DFT results

PBE+D3(BJ) predicts that a sheet of CdO (remark: doubtful: so small a gap may close between the k-points) has a calculated E_gap of 0.05 eV. GGA-PBEsol gives a 2D form of Nb2PdS6 (isotropic in-plane strain of +1.2%) a calculated E_gap of 0.00 eV. HSE gives cubic perovskite BiAlO3 (Pm-3m) a calculated E_gap of 2.69 eV. GGA-PBE predicts that AlBN2 (P3m1) has a calculated E_gap of 4.19 eV. HSE gives beta-HgS (F-43m) (using the CdS cell parameters) a calculated E_gap of 0.30 eV. In the lab, HgS (F-43m) shows an optical gap of 0.54 eV (film, absorption edge from transmission and reflection). r²SCAN predicts that MnCr2Co (P3m1) has a calculated E_gap of 0.00 eV. r²SCAN predicts that Sn2CuAg (P3m1) (using the AgCuAl2 cell parameters) has a calculated E_gap of 0.00 eV. GGA-PBE predicts that Li2HgI4 (P-42m) has a calculated E_gap of 1.63 eV. LDA predicts that MoTiN2 (P-6m2) (on the lattice of ZrTiN2) has a calculated E_gap of 0.00 eV. HSE06@PBE predicts that molybdite (MoO3) has a calculated E_gap of 3.35 eV. As measured, it has a band gap of 3.0 eV (orthorhombic layered). HSE06@PBE gives ordered CsSn0.5Ge0.5I3 (P4/m) (-2% strain applied along the [100] axis) a calculated E_gap of 0.63 eV. Experiment gives CsSn0.5Ge0.5I3 (alloy, R3m) a band gap of 1.5 eV (film, optical absorption). WC predicts that tausonite (TiSrO3) has a calculated E_gap of 1.78 eV. When it is measured, the band gap is 3.2 eV (bulk).